According to HSEsol, HgCd3In2As2S4 in P1 has a calculated least direct gap of 1.25 eV, a calculated band gap with spin-orbit coupling of 1.20 eV, a density of 5.62 g/cm³ and an energy above competing phases of 41 meV/atom.

At the hybrid DFT (HSE06) level, LiNb3O8 in P21/c shows a calculated least direct gap of 4.69 eV. When it is measured, the band gap is 3.89 eV (powder, optical absorption edge).

According to hybrid DFT (HSE06), Sc<sub>2</sub>Pt<sub>2</sub>BiSb in No. 216 has a calculated least direct gap of 0.47 eV, a calculated band gap with spin-orbit coupling of 0.30 eV, a density of 10.27 g/cm³ and an energy above competing phases of 3 meV/atom.

At the HSE06+D3 level, CdCl2 in P-3m1 shows a calculated least direct gap of 5.08 eV and a density of 4.18 g/cm³. When CdCl2 (R-3m) is measured, the band gap is 6.4 eV (single crystal, near-normal-incidence reflectance) and the density is 4.08 g/cm³.

At the hybrid DFT (HSE06) level, Tl<sub>2</sub>PdAs<sub>4</sub>Se<sub>6</sub>S<sub>2</sub> in No. 8 shows a calculated least direct gap of 1.82 eV and a calculated band gap with spin-orbit coupling of 1.61 eV.

At the DFT (r2SCAN) level, SrSnV<sub>2</sub>MoO<sub>11</sub> in No. 9 shows a calculated least direct gap of 2.90 eV.

At the hybrid DFT (HSE06) level, Y<sub>2</sub>WO<sub>6</sub> in No. 19 shows a calculated least direct gap of 5.02 eV.

According to hybrid DFT (HSE06), Cd2HfNbO6 in R3 has a calculated least direct gap of 3.34 eV and a density of 6.26 g/cm³.

At the hybrid DFT (HSE06) level, CsTaWO<sub>6</sub> in No. 46 shows a calculated least direct gap of 4.80 eV and a calculated band gap with spin-orbit coupling of 4.46 eV. Measurements on CsTaWO6 (defect pyrochlore, Fd-3m) find an optical gap of 3.8 eV (powder, undoped).

At the hybrid DFT (HSE06) level, BaSn<sub>2</sub>P<sub>2</sub> in No. 166 shows a calculated least direct gap of 0.19 eV.

At the hybrid DFT (HSE06) level, MgGa2SnN4 in I-42m shows a calculated least direct gap of 2.40 eV and a calculated band gap with spin-orbit coupling of 2.39 eV.

According to hybrid DFT (HSE06), Ge9Te in Cmc21 has a calculated least direct gap of 1.15 eV.